DFT results

With DFT (LDA), we obtain for alpha-SnSe (+6.75% shear strain between [010] and [100]) a calculated smallest direct gap of 0.859 eV. Experiment gives unstrained SnSe (orthorhombic (GeS-type, Pnma)) a smallest direct gap of 1.07 eV (single crystal, 20 K, photoreflectance).
With MS1, we obtain for ordered BaHf0.5Zr0.5O3 (space group Fm-3m, cubic) (at 20 GPa) a calculated smallest direct gap of 4.013 eV.
Calculations on ordered Sr0.5Ca0.5F2 (space group R-3m, rhombohedral) with HSE12 yield a calculated smallest direct gap of 9.815 eV.
With DFT (PBEsol), we obtain for InHg2CuTeS3 (space group P1, triclinic) (on the lattice of CuHg2GaTeS3) (remark: doubtful: the gap is so narrow that the bands may be crossed or inverted) a calculated smallest direct gap of 0.025 eV.
With DFT (r2SCAN), we obtain for InSc2LuN4 (space group P4/mmm, tetragonal) a calculated smallest direct gap of 0.895 eV.
With hybrid DFT (HSE06), we obtain for SnMgPb2Te4 (space group R3m, rhombohedral) (+1% biaxial strain in the (11-20) plane) a calculated smallest direct gap of 1.005 eV, an energy relative to the unstrained cell of 1.297 meV/atom and a mean in-plane stress, positive in tension of 0.565 GPa.
Calculations on InAcSrO4 (space group I4mm, tetragonal) with DD-RSH-CAM yield a calculated smallest direct gap of 6.143 eV.
Calculations on ordered In0.75Al0.25P0.75Sb0.25 (space group Pmm2, orthorhombic) (+1% biaxial strain in the (100) plane) with hybrid DFT (HSE06) yield a calculated smallest direct gap of 1.055 eV, an energy relative to the unstrained cell of 2.158 meV/atom and a mean in-plane stress, positive in tension of 1.299 GPa.